Simulation summary

| Crystal | Space group | Case | Method | Remark | Result | experiment |
|---|---|---|---|---|---|---|
| wurtzite InN | - | - | HSE06 | - | calculated minimum direct energy gap 0.71 eV; bandgap calculated with spin–orbit coupling (SOC) 0.70 eV | band gap = 0.7 eV (approximate), band gap = 0.7 eV (wurtzite, 298 K, approximate) |
| orthorhombic ClInO | Pmmn, #59 | - | HSE06 | - | calculated minimum direct energy gap 4.08 eV; bandgap calculated with spin–orbit coupling (SOC) 3.81 eV | - |
| rhombohedral CaLa2O6Sn | R-3, #148 | - | HSE06 | - | calculated minimum direct energy gap 6.16 eV; mass density 6.10 g/cm³; E_hull (compound itself excluded from the hull) 33 meV atom⁻¹ | - |
| cubic perovskite O3SiSr | - | - | HSE06 | - | calculated minimum direct energy gap 5.41 eV | - |
| orthorhombic O3PtSr | Cmcm, #63 | - | HSE06 | - | calculated minimum direct energy gap 2.82 eV | - |
| cubic Cs2HgTe | Fm-3m, #225 | - | HSE06 | - | calculated minimum direct energy gap 2.69 eV; bandgap calculated with spin–orbit coupling (SOC) 2.21 eV | - |
| orthorhombic O9SbTa3 | Pnma, #62 | - | HSE06 | - | calculated minimum direct energy gap 3.41 eV; bandgap calculated with spin–orbit coupling (SOC) 3.39 eV | - |
| tetragonal BiLaO2Te | I4mm, #107 | - | HSE06 | - | calculated minimum direct energy gap 1.85 eV | - |
| rhombohedral HgO3Ti | R-3, #148 | - | HSE06 | - | calculated minimum direct energy gap 3.03 eV; mass density 8.01 g/cm³; E_hull (compound itself excluded from the hull) 68 meV atom⁻¹ | - |
| Li2LaScO4 | I-42m | - | HSE06 | - | calculated minimum direct energy gap 6.24 eV; mass density 4.46 g/cm³ | - |
| tetragonal AlFO3Sr2 | P4/nmm, #129 | - | HSE06 | - | calculated minimum direct energy gap 5.99 eV | - |
| O4SiZn2-II | - | - | HSE06 | - | calculated minimum direct energy gap 4.83 eV | O4SiZn2 (willemite, R-3): band gap = 5.4 eV |
| Ba2CaCrO6 | Fm-3m | - | r2SCANh | - | calculated minimum direct energy gap 1.51 eV; mass density 5.61 g/cm³; E_hull (compound itself excluded from the hull) 129 meV atom⁻¹ | - |
| LiInO2 | Pmm2 | - | HSE06 | - | calculated minimum direct energy gap 3.38 eV; bandgap calculated with spin–orbit coupling (SOC) 2.92 eV | LiInO2 (I41/amd): optical gap = 4.0 eV (from a Tauc plot, at an unstated temperature, by diffuse reflectance, on a powder) |
| Mg7Co2O9 | Fm-3m | - | HSE06 | - | calculated minimum direct energy gap 4.32 eV; mass density 4.26 g/cm³; E_hull (compound itself excluded from the hull) 7 meV atom⁻¹ | - |
| trigonal NiO6PtRa2 | P-3m1, #164 | - | r2SCAN+U | - | calculated minimum direct energy gap 1.43 eV | - |
| monoclinic As2Ga3In3Se6 | Pm, #6 | - | HSE06 | - | calculated minimum direct energy gap 1.26 eV; bandgap calculated with spin–orbit coupling (SOC) 1.23 eV | - |
| rhombohedral GeSb2Se4 | R3m, #160 | - | HSE06 | - | calculated minimum direct energy gap 0.32 eV; bandgap calculated with spin–orbit coupling (SOC) 0.08 eV | - |
| Tb3ScS6 | Ia-3 | - | HSE06 | 4f levels left out | calculated minimum direct energy gap 2.95 eV; bandgap calculated with spin–orbit coupling (SOC) 2.91 eV | - |
| Na2Si3O7 | C2/c | - | HSE06 | - | calculated minimum direct energy gap 6.82 eV | - |
| RbIn9As8Te2 | P-4m2 | - | HSE06 | - | calculated minimum direct energy gap 0.50 eV | - |
| cubic S2Si | Pn-3m, #224 | - | HSE06 | - | calculated minimum direct energy gap 4.05 eV; mass density 1.09 g/cm³; E_hull (compound itself excluded from the hull) 43 meV atom⁻¹ | S2Si (Ibam): density = 2.02 g/cm³ (298 K) |
| monoclinic PaO(OH)3·2H2O | C2, #5 | non-spin-polarized | r2SCAN+rVV10 | - | calculated minimum direct energy gap 3.60 eV | - |
| triclinic Mn2O5Ti | P-1, #2 | - | HSE06 | - | calculated minimum direct energy gap 2.75 eV; mass density 4.63 g/cm³; E_hull (compound itself excluded from the hull) 21 meV atom⁻¹ | - |
| tetragonal BaGeLi2Te4 | I-42m, #121 | - | HSE06 | - | calculated minimum direct energy gap 0.87 eV; bandgap calculated with spin–orbit coupling (SOC) 0.88 eV | - |
| In2TeS2 | I41md | - | HSEsol | - | calculated minimum direct energy gap 2.51 eV; bandgap calculated with spin–orbit coupling (SOC) 2.38 eV; mass density 4.50 g/cm³; E_hull (compound itself excluded from the hull) 22 meV atom⁻¹ | - |
| MgGaS2Cl | P-3m1 | no spin | r2SCAN+rVV10 | - | calculated minimum direct energy gap 2.03 eV | - |
| monoclinic Cl5Pb2Tl | P2_1/c, #14 | - | HSE06 | - | calculated minimum direct energy gap 4.19 eV; bandgap calculated with spin–orbit coupling (SOC) 3.68 eV | - |
| triclinic As2I9Sb | P1, #1 | - | HSE06 | - | calculated minimum direct energy gap 2.55 eV | - |
| orthorhombic MoN4Y2 | Pnma, #62 | - | HSE06 | - | calculated minimum direct energy gap 3.16 eV; bandgap calculated with spin–orbit coupling (SOC) 3.15 eV; mass density 5.15 g/cm³; E_hull (compound itself excluded from the hull) -88 meV atom⁻¹ | - |
| YCu2ScTeSe3 | P63mc | - | HSE06 | - | calculated minimum direct energy gap 1.89 eV; bandgap calculated with spin–orbit coupling (SOC) 1.11 eV; mass density 5.46 g/cm³; E_hull (compound itself excluded from the hull) 32 meV atom⁻¹ | - |
| hexagonal BaHgO2 | P6_3/mcm, #193 | - | HSE06 | - | calculated minimum direct energy gap 3.79 eV; bandgap calculated with spin–orbit coupling (SOC) 3.70 eV; mass density 7.03 g/cm³; E_hull (compound itself excluded from the hull) 136 meV atom⁻¹ | - |